Formula; Space group; Case; Method; Remark; Result; measured
HfTi2C4; Immm; on the lattice of HfTi2B4; PBEsol; -; near-Fermi-level density of states (DOS, window half-width ≈ 0.2 eV) 0.412 states/eV per atom; -
Al1 Mo5 W4; #123; -; SevenNet-l3i5 (machine-learned potential); without LO-TO splitting; highest optical phonon frequency at Γ 277 cm-1; -
CdI2-type MgI2; P-3m1; -; HSE06@PBE; -; theoretical minimum direct band gap 4.689 eV; -
Co4 Ir3; #160; +2% [1-100] uniaxial strain; LDA; -; theoretical electronic band gap 0.00 eV; -
B2 Ba1 Be2 F2 O6 Zn1; #147; P = 2 GPa; PBEsol; doubtful; hole effective mass mh* harmonically averaged over directions 2.143 m0; -
Ca3 In2 O5 Se1; #123; -; r2SCAN; doubtful: the cell is unstable against strain in DFT; "stiffness matrix element C11 152.8 GPa; stiffness matrix element C12 141.6 GPa; stiffness matrix element C13 55.34 GPa; stiffness matrix element C33 113.2 GPa; stiffness matrix element C44 -1.70 GPa"; -
Ge3 Pb1; #115; -; PBEsol; -; "stiffness matrix element C33 78.51 GPa; stiffness matrix element C44 37.11 GPa; Poisson's ratio (Voigt–Reuss–Hill average) 0.269; polycrystalline P-wave velocity 3.708 km/s; S-wave velocity of the polycrystalline material 2.085 km/s; Debye temperature derived from elastic moduli 230.3 K"; -
RuPt2AgCu4; R-3m; -; r2SCAN; -; "near-Fermi-level density of states (DOS, window half-width ≈ 0.2 eV) 0.502 states/eV per atom; spin polarization near EF -57.83 %; largest local magnetic moment (spin contribution) 1.768 μB"; -
Hf1 Ir2 Sc1; #131; +3.6% [100] uniaxial strain, lateral dimensions fixed; CHGNet 0.3.0 (machine-learned potential); -; "E(ε) − E(0) 12.26 meV atom⁻¹; uniaxial stress σ (positive in tension) 6.473 GPa"; -
ordered Cd0.25Zn0.75Se; #115; -; HSE06; -; theoretical electronic band gap 2.02 eV; Cd0.25Zn0.75Se (alloy, F-43m): band gap = 2.46 eV (film, 15 K, photoluminescence)
Ni5Cu3In4; P3m1; -; CHGNet 0.3.0 (machine-learned potential); -; average volume per atom 14.4 Å³ per atom; -
Cd5 Li4; #139; -; PBEsol; -; average volume per atom 18.7 Å³ per atom; -
Ta1 Ti1 W3; #42; -; PBEsol; -; near-Fermi-level density of states (DOS, window half-width ≈ 0.2 eV) 0.852 states/eV per atom; -
CdSb2; P-3m1; -; PBEsol; -; average volume per atom 27.1 Å³ per atom; -
ordered Sc0.75Al0.25N; #11; -; PBEsol; -; E_f -1.85 eV/atom; -
Cs2 I6 W1; #225; -; r2SCAN; -; lowest zone-center optical phonon frequency (negative if imaginary) 26.95 cm-1; -
As1 Br1 Cl2 Zn3; #6; -; r2SCAN; doubtful: it includes the strain energy of another functional's geometry; E_f -0.91 eV/atom; -
Sr2WTiO6; C2/m; -1.6% uniaxial strain along [100]; PBEsol; -; "maximum distance from O to its first-shell neighbors 1.972 Å; average Poisson strain 0.481 %"; -
F2 H2 Sn1; #15; -; DD-RSH-CAM; -; theoretical electronic band gap 8.37 eV; -
Ca1 O3 Sb1; #148; in the CaBiO3 lattice; Hartree-Fock; -; theoretical electronic band gap 8.62 eV; -
Cu4 Ge2 Ni5 Sb1; #156; -; HSE06; -; theoretical electronic band gap 0.00 eV; -
Hf4Mo3; R-3m; -; PBEsol; -; compression modulus 152 GPa; -
O4 Ta1 Ti1; #36; -; HSE06; -; largest local magnetic moment (spin contribution) 0.905 μB; -
LiTiZr2O6; I4/m; -; r2SCAN; -; theoretical electronic band gap 0.00 eV; -
Al1 Mn1 Nb1; #194; alternating spin-up and spin-down (0001) planes; RPA@PBEsol; doubtful: it includes the strain energy of another functional's geometry; ΔE vs. FM start 302.6 meV per Mn atom; -
Fe1 Mg1 O2; #123; -; PBEsol+SOC; -; net spin moment 1.00 μB/atom; -
Ge1 Ni2; #194; +1.6% [11-20] uniaxial strain; v2-sregTM; -; theoretical electronic band gap 0.00 eV; -
Bi2 Co1 O9 Sr3; #164; -; SevenNet-0 (machine-learned potential); -; average volume per atom 14.6 Å³ per atom; -
Cu1 Ni2 Se6; #12; +2% [010] uniaxial strain; HSE12; -; theoretical electronic band gap 0.00 eV; -
Ti8GaN4; I4/m; -; MACE-MPA-0 (machine-learned potential); -; E_f -1.31 eV/atom; -
Fe4 Ga3 Si1; #229; -; TASK; -; net spin moment 1.08 μB/atom; -
Cd1 La6 Si1 Zn4; #65; -; BEEF-vdW; -; theoretical electronic band gap 0.00 eV; -